Simulation summary

- sodium metatantalate [R3c], (112̄0) surface plane, 5.5 Å thick: DFT-PBEsol mean distance to the nearest neighbour 1.975 Å, distance between the film's outermost nuclei 4.256 Å, shortest distance between two atoms 1.795 Å
- Sn5S3Se7 [Cm]: PET-OMAD-S+D3(BJ) (machine-learned potential) volume 23 Å³ per atom
- Rb₄HCl₃ [P4/mmm]: HSE06@PBE calculated smallest direct gap 4.562 eV
- PtSeTe [P3m1]: DFT-PBE lattice constant a 3.949 Å, lattice constant c 5.184 Å, density 9.529 g/cm³, mean distance to the nearest neighbour 2.627 Å, shortest distance between two atoms 2.606 Å
- Mo4Ag [Fmmm]: DFT-PBE energy of formation 0.2 eV per atom
- ZnSnAsSb [R3m], (112̄0) surface plane, 4.3 Å thick: DFT (r2SCAN) ionization potential 5.1 eV
- Ga₄Al₂As₅N [Pm], neutral arsenic-site vacancy (V_As) (site 2 of 5), 24-atom supercell, referenced to the pure elements: DFT-PBEsol defect formation energy 2.7 eV
- lanthanum lutetium oxide [P2₁/m], (010) surface plane, 7.5 Å thick: DFT-PBE ionization potential 4.3 eV
- Mg₄AlNbO₈ [I4̄], neutral hydrogen in an interstitial position (Hᵢ), 28-atom supercell: DFT-PBE largest shift of a host atom 0.302 Å
- titanium(IV) oxide [Pnma], (010) surface plane, 5.7 Å thick: HSE03 calculated band gap 4.7 eV [experimental value: bulk TiO2 (anatase, I41/amd): band gap = 3.2 eV]
- AgAl₆ [C2/m], magnesium substitutional on silver (Mg_Ag), sublattice concentration 1/4: DFT-PBE (remark: doubtful: it includes the strain energy of another functional's geometry) substitution energy 0.0 eV
- Al₄PBi₂Sb [P3m1], (112̄0) surface plane, 10.8 Å thick: DFT-PBE electron affinity 3.8 eV
- NaCuAs [P6₃/mmc], (112̄0) surface plane, 4.1 Å thick: DFT-PBE mean distance to the nearest neighbour 2.511 Å, distance between the film's outermost nuclei 2.880 Å, shortest distance between two atoms 2.271 Å
- poitevinite (H₂CuSO₅), nitrogen substitutional on oxygen (N_O) (site 2 of 5), 10% N substitution: PBE+D3(BJ) (remark: doubtful) net spin moment of the cell 1 μB, largest spin moment on one atom 0.631 μB
- iron hemiboride [I4/mcm], carbon substitutional on boron (C_B), 6.25% C substitution: DFT-PBEsol density of states within about 0.4 eV of the Fermi level 0.869 states/eV per atom, spin polarisation near the Fermi level -7.39 %, net spin moment of the cell 52.11 μB, largest spin moment on one atom 1.676 μB
- Y₄Sb₂S₃ [P6̄m2], germanium substitutional on antimony (Ge_Sb) (site 1 of 2), 25% Ge substitution: HSEsol (remark: doubtful) net spin moment of the cell 0.012 μB, largest spin moment on one atom 0.004 μB
- HfZrTi₂Si₈ [Cm]: PET-MAD-S 1.6 (machine-learned potential) shear modulus (Hill average) 96.19 GPa, Young's modulus (Hill average) 230.8 GPa, Poisson's ratio (Hill average) 0.200
- GeAsSe, gallium substitutional on germanium (Ga_Ge) (site 2 of 2) in a sheet, sublattice concentration 1/8: MACE-MPA-0 (machine-learned potential) substitution energy -0.4 eV
- Bi7Si [Pm-3m]: PET-OMat-S (machine-learned potential) energy of formation 0.2 eV per atom
- ZrHfO4 [I-4m2]: DFT-PBEsol volume 14 Å³ per atom
- GeSc₂S₄ [I4̄m2], (100) surface plane, 7.8 Å thick: DFT-PBEsol ionization potential 4.7 eV
- MnP-type PdGe [Pnma], (010) surface, 3.5 Å film: PET-MAD-S 1.6 (machine-learned potential) surface energy 0.9 J/m²
- wollastonite (CaSiO3) [P-1], Ga substituting for Si (site 2 of 3), 1 in 6: DFT-PBEsol substitution energy 5.9 eV
- Sn₂GeSeTe₂ [Cm], iodine substitutional on tellurium (I_Te) (site 2 of 4), 12.5% I substitution: DFT-PBE lattice constant a 23.39 Å, lattice constant b 4.354 Å, lattice constant c 7.470 Å, mean distance from the doped site to its 3 nearest neighbours 3.202 Å, change in volume per atom 1.167 %